{"formula": "Ga2SeS", "sg": "R3m", "xc": "r²SCAN+D3(BJ)", "computed bandgap [eV]": 1.5}
{"formula": "zincblende magnesium selenide(1 1 0) surface", "sg": "F-43m, No. 216", "case": "10.5 Å thick film", "xc": "PW91", "computed bandgap [eV]": 2.7, "experiment": "bulk MgSe (zincblende, F-43m): band gap 4.0 eV"}
{"formula": "orthorhombic SiSe2 (silicon(IV) selenide)", "sg": "Ibam, No. 72", "xc": "HSE06@PBE", "computed bandgap [eV]": 2.3, "experiment": "SiSe2 (phase not stated): band gap 2.4 eV"}
{"formula": "rhombohedral Ga5P2As3(11-20) surface", "sg": "R3m, No. 160", "case": "6.0 Å thick film", "xc": "PBE", "computed bandgap [eV]": 0.4, "experiment": "bulk GaAs0.6P0.4 (alloy, F-43m): band gap 1.91 eV (300 K)"}
{"formula": "AlGa2N3", "sg": "Imm2", "case": "(100) surface, 7.9 Å film", "xc": "HSE06@PBE", "computed bandgap [eV]": 3.1, "experiment": "AlGa2N3 (alloy, P63mc): band gap 4.09 eV (film, photoluminescence peak)"}
{"formula": "SnSiO4", "sg": "C2221", "case": "(110) surface, 10.2 Å film", "xc": "r²SCAN+D3(BJ)", "computed bandgap [eV]": 3.0}
{"formula": "tetragonal CaAl2", "sg": "I4_1/amd, No. 141", "xc": "LDA", "computed bandgap [eV]": 0.0}
{"formula": "Be4Te3Se", "sg": "P-43m", "xc": "PBEsol", "computed bandgap [eV]": 1.8}
{"formula": "hexagonal ZrBeSi(11-20) surface", "sg": "P6_3/mmc, No. 194", "case": "9.3 Å thick film", "xc": "HSE06", "computed bandgap [eV]": 0.0}
{"formula": "SnSi3", "sg": "R3m", "xc": "PBE", "computed bandgap [eV]": 0.2}
{"formula": "orthorhombic Al3P2As(0 1 0) surface", "sg": "Imm2, No. 44", "case": "17.6 Å thick film", "xc": "HSE06@PBE", "computed bandgap [eV]": 1.6}
{"formula": "orthorhombic ZrGe2 (zirconium digermanide)", "sg": "Cmcm, No. 63", "case": "(0 0 1) slab, 9.4 Å thick film", "xc": "MS2", "computed bandgap [eV]": 0.0, "experiment": "bulk ZrGe2 (oC12 (ZrSi2), Cmcm): band gap 0 eV (a metal, no gap)"}
{"formula": "monoclinic RuPtGeSi(0 0 1) surface", "sg": "P2_1, No. 4", "case": "9.9 Å thick film", "xc": "PBE", "computed bandgap [eV]": 0.0}
{"formula": "O3-type sodium thiochromite", "xc": "HSEsol", "computed bandgap [eV]": 2.3}
{"formula": "monoclinic B2NP", "sg": "Cm, No. 8", "xc": "optB88-vdW", "computed bandgap [eV]": 0.4}
{"formula": "orthorhombic Zn3STe2", "sg": "F222, No. 22", "xc": "HSE06@PBE", "computed bandgap [eV]": 1.8}
{"formula": "ilmenite-type lithium metaniobate(0001) surface", "sg": "R-3, No. 148", "case": "9.5 Å thick film", "xc": "HSE06@PBE", "computed bandgap [eV]": 6.0, "experiment": "bulk LiNbO3 (phase not stated): band gap 4.19 eV (6 K, indirect, optical absorption)"}
{"formula": "monoclinic Na6ZnSn2(0 1 0) surface", "sg": "C2/m, No. 12", "case": "8.1 Å thick film", "xc": "LDA", "computed bandgap [eV]": 0.0}
{"formula": "CdO (cadmium monoxide)", "case": "(110) surface slab, approx. thickness 14 Å, Cu instead of the outermost Cd", "xc": "PBE", "computed bandgap [eV]": 0.0}
{"formula": "B2 rubidium bromide(1 1 0) surface", "case": "8.6 Å thick film", "xc": "PBE+D3", "computed bandgap [eV]": 3.7, "experiment": "bulk RbBr (NaCl structure, Fm-3m): band gap 7.2 eV"}
{"formula": "MnBi2S4", "sg": "R-3m", "case": "sheet, 1 layer", "xc": "WC", "computed bandgap [eV]": 0.8}
{"formula": "fluorite-type LaH2", "sg": "Fm-3m", "case": "(110) surface, 9.9 Å film", "xc": "PBEsol", "computed bandgap [eV]": 0.0, "experiment": "bulk LaH2 (Fm-3m): band gap 0 eV (metallic, no gap)"}
{"formula": "rocksalt tin monotelluride(1 1 0) surface", "case": "9.1 Å thick film", "xc": "LDA", "computed bandgap [eV]": 0.5, "experiment": "bulk SnTe (Fm-3m): band gap 0.18 eV"}
{"formula": "orthorhombic Ga2AsCl(1 0 0) surface", "sg": "Pmn2_1, No. 31", "case": "8.0 Å thick film", "xc": "LDA", "computed bandgap [eV]": 1.2}